Calculated properties

According to GGA-PBEsol, Cd3Mg2Te5 [R3m] (+0.8% biaxial strain in the (0001) plane) has a cell volume per atom of 34.2 Å^3/atom.

At the rVV10 level, C2H6Br5SeTa [Cmc21] (+1.6% biaxial strain in the (100) plane) shows a directionally averaged hole effective mass (harmonic mean) of 2.613 m₀, a ΔE vs. the undeformed cell of 0.748 meV/atom and a mean biaxial stress (tension positive) of 0.381 GPa.

According to WC, L12 FePd₃ (no spin) has a cell volume per atom of 13.7 Å^3/atom.

According to GGA-PBEsol, HfPd4Ga3 [R-3m] has a minimum optical phonon frequency ω_min at the Γ point (imaginary modes negative) of 48.03 cm^-1, a reflectance (589 nm) of 52.48 %, a n at 589 nm of 2.808, an extinction coefficient k at 589 nm of 3.022, a n at 193 nm of 1.967 and an extinction coefficient k at 193 nm of 2.187.

At the r2SCAN+D3(BJ) level, Al3PAs2 [P-3m1] (remark: doubtful: it includes the strain energy of another functional's geometry) shows an enthalpy of formation of -0.31 eV atom⁻¹.

According to r²SCAN, CrPt₇ [I4/mmm] (-1.5% uniaxial strain along [001]) (remark: doubtful) has a magnetic moment per atom of 0.37 μB per atom.

At the PET-OMat-S (machine-learned potential) level, Be₄CdSnS₆ [P2/m] (remark: doubtful: it relaxed to a cell whose proportions differ from the given one's by over 8%; without LO-TO splitting) shows a highest phonon wavenumber at q = 0 (without LO–TO splitting) of 476 cm^-1.

At the r²SCAN level, W₅SiN₆ [P3m1] shows a cell volume per atom of 11.2 Å^3/atom.

At the r²SCAN level, MgY₂Ni₄Si₃ [P-4m2] shows an electronic density of states near the Fermi level (within about 0.2 eV) of 0.564 states/eV per atom.

According to r²SCAN, CsMn4O5F [P-4m2] has a calculated E_g sampled on the k-grid (possibly larger than the full-zone gap, set to 0 when less than 0.1 eV) of 0.00 eV.

At the r²SCAN level, TaCuSi [P6₃/mmc] shows an enthalpy of formation of -0.24 eV atom⁻¹.

At the GGA-PBEsol level, In₄SnSb₂Se [I-42m] shows a bulk elastic modulus of 40 GPa.

At the PBEsol+D3(BJ) level, tin(IV) iodide [I-42m] shows a cell volume per atom of 39.5 Å^3/atom. Measurements on SnI4 (Pa-3) find a volume of 46.07 Å³/atom (diffraction).

According to GGA-PBEsol, CaFePtSi2 [I-4m2] has an electronic density of states near the Fermi level (within about 0.2 eV) of 0.431 states/eV per atom.

At the HSE level, rhombohedral bismuth ferrite [R3c] shows a cell volume per atom of 12.6 Å^3/atom. When it is measured, the volume is 12.36 Å³/atom (296 K, diffraction).

At the SevenNet-l3i5 (machine-learned potential) level, HfZr₂PdNi₃Sb₄ [Pm] shows a cell volume per atom of 19.6 Å^3/atom.

According to GW (G0W0 from HSE06), HgSb₂SeSCl₂ [Cm] (+1% biaxial strain in the (100) plane) has a calculated smallest direct gap of 2.510 eV.

According to HSE, ordered BaMg₀.₇₅Zn₀.₂₅ [P4/mmm] (+1.2% biaxial strain in the (001) plane) has a cell volume per atom of 40.9 Å^3/atom.

According to SCAN+rVV10, GaAl4As4Sb [Imm2] (+1.5% biaxial strain in the (001) plane, other dimensions held) has a calculated electronic band gap of 1.09 eV.

At the LDA level, Mg₂ZrTiO₆ [R3] (+2% biaxial strain in the (11-20) plane) shows a calculated electronic band gap of 3.50 eV.

At the r²SCAN level, LiSrHfNbO₆ [F-43m] shows a calculated electronic band gap of 3.00 eV.

At the r2SCAN+rVV10 level, W3PtS6Se2 [C2/m] shows a W-site bond length averaged over the 6 nearest neighbours of 2.482 Å.

According to r2SCAN+D3(BJ), CdAsI [P2₁/m] (-1.5% biaxial strain in the (001) plane) has a cell volume per atom of 33.3 Å^3/atom.

According to MGGAC, ordered BCl₀.₅Br₂.₅ [Pm] (remark: doubtful) has a directionally averaged hole effective mass (harmonic mean) of 3.251 m₀.

At the r2SCAN+D3(BJ) level, W2MoSe6 [P-6m2] shows a cell length a of 3.300 Å, a unit-cell parameter c of 20.16 Å, a theoretical density of 8.189 g/cc, an average nearest-neighbor distance of 2.529 Å, a shortest Mo–neighbor distance in the first coordination shell of 2.526 Å and a largest Mo–ligand distance in the first coordination shell of 2.526 Å.

According to GGA-PBEsol, In₃GaTa₄O₁₆ [C2] (on the lattice of In3GaV4O16) (remark: doubtful) has an electron effective mass m* of 1.01 m₀.

At the r²SCAN level, Ru₃Co₃Ni [I4mm] shows an electronic density of states near the Fermi level (within about 0.2 eV) of 0.975 states/eV per atom, a spin polarisation in the vicinity of the Fermi level of -18.54 % and a maximum local spin moment of 2.060 μ_B.

According to GGA-PBEsol, sodium chromate [R-3] (-1% biaxial strain in the (0001) plane) has a static ε_r of 6.2.

At the LDA (VWN) level, dimolybdenum carbide [P-31m] shows an electronic density of states near the Fermi level (within about 0.2 eV) of 0.662 states/eV per atom.

According to v2-sregTM, HfPd [P4/nmm] (-1.5% biaxial strain in the (110) plane) has an electronic density of states near the Fermi level (within about 0.2 eV) of 0.787 states/eV per atom and a Fermi-surface average of v_F of 2.819 10⁵ m/s.

According to GGA-PBEsol, beta-beryllium oxide (-0.5% biaxial strain in the (001) plane) has a calculated smallest direct gap of 7.149 eV. In the lab, unstrained BeO (P63mc) shows a band gap of 10.6 eV.

According to HSE, Mo₃Pt₁₂Al [P4/mmm] (on the lattice of Cr3Pt12Al) has a calculated electronic band gap of 0.00 eV.